Crystal	Symmetry	Case	Functional	Remark	Result	experiment
Al6P2AsSb3	P3m1, No. 156	keeping the Ga6P2AsSb3 lattice	PBEsol	-	lowest Γ-point phonon frequency excluding acoustic modes (imaginary reported as negative) 34.75 cm^-1	-
MgGa2GeN4	I-4	-	PBEsol	without LO-TO splitting	highest phonon wavenumber at q = 0 (without LO–TO splitting) 696 cm^-1	-
3R-MoS2	R3m	+1% uniaxial strain along [0001]	GFN1-xTB (tight binding)	doubtful: it relaxed to a cell whose proportions differ from the given one's by over 8%	cell volume per atom 18.0 Å³ per atom	unstrained MoS2 (R3m): volume = 17.61 Å³/atom (diffraction)
ordered Cd0.6Mg0.4S0.8Se0.2	R3m, No. 160	-	DD-RSH-CAM+SOC	-	theoretical minimum direct energy gap 2.566 eV	-
cesium palladium hydride (Cs2PdH6)	Fm-3m, No. 225	under 3 GPa	PBEsol+DMFT	-	theoretical Eg 3.10 eV	-
VRe2 intermetallic	I4/mmm, No. 139	-	r²SCAN	-	ρ 16.60 g cm⁻³; mean NN distance 2.610 Å; a 3.040 Å; lattice constant c 9.164 Å; average of the 8 shortest interatomic distances from the Re site 2.651 Å	-
ordered Al0.25In0.75P0.25As0.75	Cm, No. 8	-	AM05	doubtful: it includes the strain energy of another functional's geometry	formation energy -0.07 eV per atom	-
Zr2PtAl3	P3m1	-	r²SCAN+SOC	-	cell volume per atom 18.1 Å³ per atom	-
ScYIr4	F-43m	-	mBEEF	-	formation energy -0.85 eV per atom	-
ordered Ba2Zn0.5Cd0.5	Cmmm, No. 65	(001) biaxial strain, ε = -3%	r²SCAN	-	distance from Ba to its farthest first-shell neighbor 4.196 Å; strain perpendicular to the (001) plane 1.575 %	-
Sr2YAgSe4	P2/m	-	GW (G0W0 from HSE06)	-	theoretical minimum direct energy gap 2.671 eV	-
AlVPd2 intermetallic	P4/mmm, No. 123	-	optB86b-vdW	-	DOS within ~0.2 eV of EF 0.884 states/eV per atom; mean magnitude of the group velocity on the Fermi surface 3.189 10⁵ m/s	-
beryllium	P63/mmc, No. 194	+1.8% shear, axes [0001] and [11-20]	HSE06	-	theoretical Eg 0.00 eV	unstrained Be (P63/mmc): band gap = 0 eV (a metal, no gap)
Ga2SiS	I-42d, No. 122	-1% uniaxial strain parallel to [100]	HSE06	-	theoretical Eg 2.08 eV	-
Cu2GeSSe2	Cmc21, No. 36	(010) biaxial strain, ε = +2.4%	r²SCAN	without LO-TO splitting	highest phonon wavenumber at q = 0 (without LO–TO splitting) 317 cm^-1	-
TiIrRhSn	I-4m2	-	PBEsol	-	B0 223 GPa	-
Ba2Zn	Amm2	-	LDA	-	DOS within ~0.2 eV of EF 0.978 states/eV per atom; mean magnitude of the group velocity on the Fermi surface 2.999 10⁵ m/s; direction-averaged Drude plasma frequency 3.023 eV; product of resistivity and electron mean free path, averaged over directions 24.33 10⁻¹⁶ Ω m²	-
ordered SnS0.5Te0.5	R-3m, No. 166	under 2 GPa	LDA	-	lowest Γ-point phonon frequency excluding acoustic modes (imaginary reported as negative) 16.87 cm^-1	-
MgYAg2	P4/mmm	-	r²SCAN	-	DOS within ~0.4 eV of EF 0.546 states/eV per atom; highest Gamma-point phonon wavenumber of the calculated cell 213.1 cm^-1	-
Hf5Cd	P4/mmm	-	PBEsol	-	cell volume per atom 21.2 Å³ per atom	-
lead silicide (Pb5Si3)	Cm, No. 8	-	HSE06	-	lowest Γ-point phonon frequency excluding acoustic modes (imaginary reported as negative) 17.87 cm^-1	-
ordered Mg0.25Hg0.75Te	P-4m2, No. 115	-	WC	-	lowest Γ-point phonon frequency excluding acoustic modes (imaginary reported as negative) 23.71 cm^-1	-
PbSi4C5	Imm2, No. 44	-	AK13	-	theoretical minimum direct energy gap 1.376 eV	-
Cu2VS4	P-42m	+2.4% biaxial strain in the (001) plane	mBEEF	-	DOS within ~0.2 eV of EF 0.792 states/eV per atom	-
zinc hafnium nitride (ZnHfN2)	I-42d, No. 122	-	PET-OMat-S (machine-learned potential)	without LO-TO splitting	highest phonon wavenumber at q = 0 (without LO–TO splitting) 732 cm^-1	-
BaPdN	P42/mmc	-	MACE-MPA-0 (machine-learned potential)	-	lowest Γ-point phonon frequency excluding acoustic modes (imaginary reported as negative) 59.26 cm^-1	-
ordered AlP0.4Sb0.6	Imm2, No. 44	-	HISS+SOC	-	theoretical minimum direct energy gap 1.528 eV	-
Zr3RuPd2Al3 intermetallic	P-62m, No. 189	-	r²SCAN	-	bulk resistivity at room temperature 47.2 μΩ·cm	-
Mg2Zn3CdSe4Te2	Cm	-	HSE06	-	theoretical Eg 1.50 eV	-
pentacopper silicide	P-62m, No. 189	-	PBEsol	-	DOS within ~0.2 eV of EF 0.315 states/eV per atom; arithmetic mean of the Voigt and Reuss shear moduli 52.18 GPa; VRH-averaged elastic modulus E 142.1 GPa; elastic modulus C11 234.2 GPa; elastic modulus C12 163.5 GPa; elastic modulus C13 110.1 GPa	-
Si4GeSn3	P2	-	HSE12s	-	cell volume per atom 25.4 Å³ per atom	-
nickel oxide	P42/mmc, No. 131	-	PET-OMAD-S (machine-learned potential)	-	B0 203 GPa	NiO (NaCl type, Fm-3m): bulk modulus = 196 GPa